When a neutral P vacancy (site 4 of 4) in B3P2Sb (P3m1) (48-atom cell) is calculated with HISS (remark: doubtful: the cell, or its vacuum, may be too small for this result), the computed maximum bandgap in the neighbourhood of the Fermi energy is 0.794 eV, the computed electronic gap between occupied and empty levels is 0.794 eV and the maximum local spin moment is 0.385 μ_B.

When KAgCl3 (C2/c) is calculated with PBE0-1/3, the computed maximum bandgap in the neighbourhood of the Fermi energy is 3.718 eV and the computed electronic gap between occupied and empty levels is 1.000 eV.

When indium-site tin in LiCd2InTe4 (I-42m) (1 out of 4) is calculated with PBEsol+D3, the computed maximum bandgap in the neighbourhood of the Fermi energy is 0.419 eV and the computed electronic gap between occupied and empty levels is 0.000 eV.

We ran r²SCAN+SOC on aluminum-site zinc (site 1 of 5) in In2Al5As6Sb (Cm) (1 out of 10) and found that its computed maximum bandgap in the neighbourhood of the Fermi energy is 1.252 eV and its computed electronic gap between occupied and empty levels is 0.000 eV.

When orthorhombic BaSi2 (Pnma) is calculated with GW (G₀W₀@r²SCAN), the computed maximum bandgap in the neighbourhood of the Fermi energy is 1.453 eV and the computed electronic gap between occupied and empty levels is 1.453 eV. As measured, BaSi2 (Pnma) has a band gap of 1.3 eV (orthorhombic, BaSi2 type, 300 K, indirect; one of two listed values).

When oxygen-site nitrogen (site 1 of 4) in K3V5O14 (P31m) (1 out of 28) is calculated with hybrid DFT (HSE06) (remark: doubtful), the computed maximum bandgap in the neighbourhood of the Fermi energy is 1.662 eV.

We ran hybrid DFT (HSE06) on tellurium-site sulfur in rocksalt SnTe (1 out of 16) (remark: doubtful: the cells may differ in a second way, such as a distortion that only some of them made, so their differences needn't come from the stated change) and found that its computed maximum bandgap in the neighbourhood of the Fermi energy is 0.255 eV and its computed electronic gap between occupied and empty levels is 0.255 eV. In the lab, undoped SnTe (rock salt, Fm-3m) shows a band gap of 0.18 eV.

When Pb substituting for Na (site 2 of 2) in Na2BiInSe4 (P2/m) (25% Pb) is calculated with r²SCAN+rVV10, the computed maximum bandgap in the neighbourhood of the Fermi energy is 0.258 eV and the computed electronic gap between occupied and empty levels is 0.000 eV.

We ran hybrid DFT (HSE06) on Ga5AlP5Sb (Pmm2) and found that its computed maximum bandgap in the neighbourhood of the Fermi energy is 1.489 eV and its computed electronic gap between occupied and empty levels is 1.489 eV.

We ran hybrid DFT (HSE06) on AlN (Fm-3m) and found that its computed maximum bandgap in the neighbourhood of the Fermi energy is 6.089 eV and its computed electronic gap between occupied and empty levels is 6.089 eV. In the lab, AlN (P63mc) shows a band gap of 6.1 eV (direct).

We ran hybrid DFT (HSE06) on neutral zinc on the cadmium site in ordered Cd0.25Zn0.75Se (Cm) (32 atoms per supercell) and found that its computed maximum bandgap in the neighbourhood of the Fermi energy is 2.105 eV and its computed electronic gap between occupied and empty levels is 2.105 eV. Experiment gives Cd0.25Zn0.75Se (alloy, F-43m) a band gap of 2.46 eV (film, 15 K, photoluminescence).

We ran evGW@r²SCAN on Se substituting for Te (site 3 of 6) in CdHg3Zn2Te6 (Pm) (1 in 12) and found that its computed maximum bandgap in the neighbourhood of the Fermi energy is 0.550 eV and its computed electronic gap between occupied and empty levels is 0.550 eV.

When CsKAgSb (P21/m) is calculated with hybrid DFT (HSE06), the computed maximum bandgap in the neighbourhood of the Fermi energy is 1.613 eV and the computed electronic gap between occupied and empty levels is 1.613 eV.

We ran DFT (r2SCAN) on oxygen-site sulfur (next to 2 Al) in Sr3Al2O6 (I4/mmm) (1 out of 24) and found that its computed maximum bandgap in the neighbourhood of the Fermi energy is 1.996 eV and its computed electronic gap between occupied and empty levels is 1.996 eV. Measurements on undoped Sr3Al2O6 (Pa-3) find a band gap of 6.3 eV.

When a neutral sulfur vacancy in BaZnOS (Pca21) (32 atoms per supercell) is calculated with DFT-PBEsol, the computed maximum bandgap in the neighbourhood of the Fermi energy is 1.238 eV and the computed electronic gap between occupied and empty levels is 1.238 eV. As measured, undoped BaZnOS (orthorhombic) has a band gap of 3.9 eV.

We ran DFT-PBEsol on yttrium-site dysprosium (site 2 of 2) in hexagonal YInO3 (P63cm) (1 out of 6) and found that its computed maximum bandgap in the neighbourhood of the Fermi energy is 1.833 eV and its computed electronic gap between occupied and empty levels is 0.000 eV. In experiments on undoped YInO3 (P63cm), the band gap is 3.8 eV (powder, diffuse reflectance edge).

We ran DSH on SrMg2CrN4 (Pmn21) and found that its computed maximum bandgap in the neighbourhood of the Fermi energy is 3.697 eV and its computed electronic gap between occupied and empty levels is 3.697 eV.

We ran RS-DDH on Na6OTe2 (P-3m1) and found that its computed maximum bandgap in the neighbourhood of the Fermi energy is 2.780 eV and its computed electronic gap between occupied and empty levels is 2.780 eV.

When S substituting for Te (next to 3 Ge and 3 Sb) in GeSb2Se2Te2 (Cm) (1 in 12) is calculated with hybrid DFT (HSE06), the computed maximum bandgap in the neighbourhood of the Fermi energy is 0.248 eV and the computed electronic gap between occupied and empty levels is 0.248 eV.

We ran DFT (r2SCAN) on a neutral H interstitial in LaCrP2O8 (P-3) (36-atom cell) (remark: doubtful) and found that its computed maximum bandgap in the neighbourhood of the Fermi energy is 1.407 eV.

We ran B3LYP on neutral interstitial sulfur in ordered Hg0.25Zn0.75S0.5Se0.5 (P3m1) (48 atoms per supercell) and found that its computed maximum bandgap in the neighbourhood of the Fermi energy is 1.356 eV and its computed electronic gap between occupied and empty levels is 1.356 eV.

We ran hybrid DFT (HSE06) on Rb2KTlI4 (P2/m) and found that its computed maximum bandgap in the neighbourhood of the Fermi energy is 4.285 eV and its computed electronic gap between occupied and empty levels is 4.285 eV.

We ran hybrid DFT (HSE06) on In6N5As (P31m) and found that its computed maximum bandgap in the neighbourhood of the Fermi energy is 0.372 eV and its computed electronic gap between occupied and empty levels is 0.372 eV.

We ran DSH on oxygen-site selenium (site 1 of 4) in monoclinic AlNbO4 (1 out of 32) and found that its computed maximum bandgap in the neighbourhood of the Fermi energy is 4.795 eV and its computed electronic gap between occupied and empty levels is 4.795 eV.

We ran hybrid DFT (HSE06) on neutral indium on the gallium site (site 5 of 5) in ordered In0.375Ga0.625P (Cm) (48 atoms per supercell) and found that its computed maximum bandgap in the neighbourhood of the Fermi energy is 1.728 eV and its computed electronic gap between occupied and empty levels is 1.728 eV.

We ran hybrid DFT (HSE06) on cubic MgO2 and found that its computed maximum bandgap in the neighbourhood of the Fermi energy is 6.566 eV and its computed electronic gap between occupied and empty levels is 6.566 eV. Measurements on MgO2 (Pa-3) find an optical gap of 4.41 eV (nanostructure, UV-Vis absorption).

We ran hybrid DFT (HSE06) on gallium-site aluminum (site 1 of 2) in BaGa4O7 (Pmn21) (1 out of 16) and found that its computed maximum bandgap in the neighbourhood of the Fermi energy is 4.717 eV and its computed electronic gap between occupied and empty levels is 4.717 eV.

We ran DD-r²SCANH on a neutral Cd vacancy (site 2 of 2) in CdZnS2 (Pmm2) (24-atom cell) (remark: doubtful: the moment doesn't fit the electron count, so bands are partly filled on this k-mesh) and found that its computed maximum bandgap in the neighbourhood of the Fermi energy is 2.047 eV, its computed electronic gap between occupied and empty levels is 0.000 eV, its M_tot per cell is 1.499 μ_B and its maximum local spin moment is 0.441 μ_B.

When ordered Si0.5Ge0.4Sn0.1 (Cm) is calculated with GFN1-xTB (tight binding), the computed maximum bandgap in the neighbourhood of the Fermi energy is 0.263 eV and the computed electronic gap between occupied and empty levels is 0.263 eV.

We ran DD-RSH-CAM on copper-site bromine in CuBC4N4 (P-43m) (1 out of 4) and found that its computed maximum bandgap in the neighbourhood of the Fermi energy is 5.753 eV and its computed electronic gap between occupied and empty levels is 5.753 eV.

We ran optPBE-vdW on silver-site lead in chalcopyrite AgAlS2 (I-42d) (1 out of 8) and found that its computed maximum bandgap in the neighbourhood of the Fermi energy is 1.682 eV and its computed electronic gap between occupied and empty levels is 0.000 eV. Experiment gives undoped AgAlS2 (I-42d) a band gap of 3.19 eV (single crystal, 300 K, thermoreflectance).

When Ga3Al4P4As3 (R3m) is calculated with hybrid DFT (HSE06), the computed maximum bandgap in the neighbourhood of the Fermi energy is 1.922 eV and the computed electronic gap between occupied and empty levels is 1.922 eV.